Calculated properties

ordered In0.5Al0.5Si in #123 by GGA-PBEsol => V/N 18.2 Å^3/atom
cubic HfO2 in Fm-3m by GAM => V/N 11.0 Å^3/atom; vs experimental value: volume = 11.15 Å³/atom (diffraction)
ordered Mg0.5Cd0.5S0.5Se0.5 in #156, under 3 GPa by r2SCAN meta-GGA => V/N 24.6 Å^3/atom
Cu2AgAl3S6 in #5 by GGA-PBEsol => V/N 18.9 Å^3/atom
SrAg2PbCl6 in R-3, at 1.5 GPa by PET-OMat-S (machine-learned potential) => V/N 28.5 Å^3/atom
TlCuHfSe3 in Cmcm by PET-OMat-S (machine-learned potential) => V/N 24.3 Å^3/atom
Ir2NiSi6 in P-3m1 by GGA-PBEsol => V/N 14.5 Å^3/atom
NiPtBr6 in #148 by r2SCAN meta-GGA (remark: not the ground state) => V/N 24.9 Å^3/atom
ZrTaSi in P4/nmm by PET-OMAD-S (machine-learned potential) => V/N 17.8 Å^3/atom
NaLi2Au3C6 in #155 by r2SCAN meta-GGA => V/N 17.6 Å^3/atom
LaAuZnAl2 in I-4m2 by r²SCAN+D4 => V/N 20.4 Å^3/atom
Co2Sn3Pb in #42 by HSE06 hybrid DFT => V/N 18.3 Å^3/atom
CuCo2Al3 in #123 by r2SCAN meta-GGA => V/N 11.8 Å^3/atom
B4AsP3 in #186 by PET-MAD-S 1.6 (machine-learned potential) => V/N 12.2 Å^3/atom
SrCO3 in R3m, +2% uniaxial strain along [1-100] by HSE12s => V/N 13.0 Å^3/atom; vs experimental value: unstrained SrCO3 (Pnma): volume = 12.95 Å³/atom (diffraction)
ordered AgFeSe0.5Te1.5 in #5 by r2SCAN meta-GGA (remark: not the ground state) => V/N 28.4 Å^3/atom
ordered Sn0.25Ge0.375Si0.375 in #38 by HSE06 hybrid DFT => V/N 24.6 Å^3/atom
W2VMoC4 in #160 by HSE06 hybrid DFT => V/N 9.8 Å^3/atom
B1 ZnS by GGA-PBEsol => V/N 15.8 Å^3/atom; vs experimental value: ZnS (16-layer polytype, P63mc): volume = 19.78 Å³/atom (diffraction)
CaSc2HfO6 in #148 by TM => V/N 14.0 Å^3/atom
cotunnite-type CaH2 by PET-OMAD-S (machine-learned potential) => V/N 11.4 Å^3/atom; vs experimental value: volume = 11.98 Å³/atom (diffraction)
CdAs2 in #98, uniaxial [110] strain of -1.6% by r2SCAN meta-GGA => V/N 25.2 Å^3/atom
MgAl2SnO6 in #146 by r2SCAN meta-GGA => V/N 9.7 Å^3/atom
MgCd5S4Se2 in #8 by GGA-PBEsol => V/N 25.4 Å^3/atom
PdSnF6 in #148, ε_biax = -0.75% in the (0001) plane by r2SCAN meta-GGA (remark: doubtful: two programs disagree under PBEsol) => V/N 14.5 Å^3/atom
CaF2 in Fm-3m by PET-MAD-S 1.6 (machine-learned potential) => V/N 13.5 Å^3/atom; vs experimental value: volume = 13.59 Å³/atom (diffraction)
Ga4P3Sb in P-43m by MACE-MPA-0 (machine-learned potential) => V/N 22.9 Å^3/atom
InLa2 in I4/mmm by PET-OMat-S (machine-learned potential) => V/N 31.4 Å^3/atom
MnIrPtAu in #47 by HSE06 hybrid DFT (remark: not the ground state) => V/N 15.3 Å^3/atom
MgCd3Zr4Zn4 in I4mm by SOGGA11 => V/N 20.6 Å^3/atom
Li2InI3 in #115, under 4 GPa by r2SCAN meta-GGA => V/N 29.3 Å^3/atom
BaCuZnIn in R3m by BLYP => V/N 27.7 Å^3/atom